## Al2NP (P-4m2, #115)
DFT (PBE) results
shear modulus (Hill average): 62.70 GPa
Young's modulus (Hill average): 159.8 GPa
elastic constant C11: 201.6 GPa
elastic constant C12: 63.41 GPa
elastic constant C13: 94.42 GPa
elastic constant C33: 157.2 GPa

## SrPbTi2O6 (I4mm, #107)
SevenNet-0 (machine-learned potential) results
shear modulus (Hill average): 41.24 GPa
Young's modulus (Hill average): 102.4 GPa
elastic constant C11: 255.9 GPa
elastic constant C12: 69.73 GPa
elastic constant C13: 64.05 GPa
elastic constant C33: 37.10 GPa

## rock-salt ZnS (Fm-3m)
PET-OMAD-S (machine-learned potential) results
shear modulus (Hill average): 48.95 GPa
Young's modulus (Hill average): 123.9 GPa
elastic constant C11: 151.1 GPa
elastic constant C12: 56.36 GPa
elastic constant C44: 50.03 GPa
Poisson's ratio (Hill average): 0.265
lab value: ZnS (cubic, F-43m): shear modulus = 31.5 GPa; ZnS (phase not stated): Young's modulus = 74.5 GPa, Poisson's ratio = 0.29

## Li2IrZn (F-43m, #216)
PET-OMAD-S (machine-learned potential) results
shear modulus (Hill average): 28.96 GPa
Young's modulus (Hill average): 78.99 GPa
elastic constant C11: 106.7 GPa
elastic constant C12: 91.79 GPa
elastic constant C44: 65.12 GPa
Poisson's ratio (Hill average): 0.364

## KEuAu2As2 (P-3m1, #164)
PET-OMat-S (machine-learned potential) results
shear modulus (Hill average): 19.58 GPa
Young's modulus (Hill average): 50.69 GPa
elastic constant C11: 103.1 GPa
elastic constant C12: 53.68 GPa
elastic constant C13: 16.59 GPa
elastic constant C33: 43.47 GPa

## TiSiO4 (Cmmm, #65)
rigid-ion Morse (force field) results
shear modulus (Hill average): 128.7 GPa
Young's modulus (Hill average): 332.7 GPa

## Mg3HgSe4 (Pm, #6)
PET-OMat-S+D3(BJ) (machine-learned potential) results
shear modulus (Hill average): 14.19 GPa
Young's modulus (Hill average): 38.82 GPa

## LaMnFe (Imma, #74)
MACE-MPA-0 (machine-learned potential) results
shear modulus (Hill average): 17.21 GPa
Young's modulus (Hill average): 48.06 GPa

## In4P2AsSb (R3m, #160)
MACE-MPA-0+D3(BJ) (machine-learned potential) results
remark: doubtful: the cell is unstable against strain in DFT
shear modulus (Hill average): 19.91 GPa
Young's modulus (Hill average): 53.63 GPa
elastic constant C11: 92.65 GPa
elastic constant C12: 44.59 GPa
elastic constant C13: 38.74 GPa
elastic constant C33: 94.43 GPa

## InGaP2 (P3m1, #156)
GFN1-xTB (tight binding) results
shear modulus (Hill average): 32.82 GPa
Young's modulus (Hill average): 85.34 GPa
elastic constant C11: 115.5 GPa
elastic constant C12: 49.35 GPa
elastic constant C13: 41.04 GPa
elastic constant C33: 148.1 GPa

## NbP (I41md)
DFT (PBE) results
shear modulus (Hill average): 104.4 GPa
Young's modulus (Hill average): 264.4 GPa
elastic constant C11: 324.5 GPa
elastic constant C12: 154.9 GPa
elastic constant C13: 126.2 GPa
elastic constant C33: 257.4 GPa
lab value: C11 = 350 GPa (tetragonal non-centrosymmetric, single crystal, 77 K, ultrasound pulse-echo), C33 = 280 GPa (tetragonal, 1.8 K, ultrasound pulse-echo with density)

## ZrV6N7 (R-3)
PET-OMat-S (machine-learned potential) results
shear modulus (Hill average): 38.83 GPa
Young's modulus (Hill average): 110.6 GPa
elastic constant C11: 363.7 GPa
elastic constant C12: 165.6 GPa
elastic constant C13: 181.9 GPa
elastic constant C33: 382.1 GPa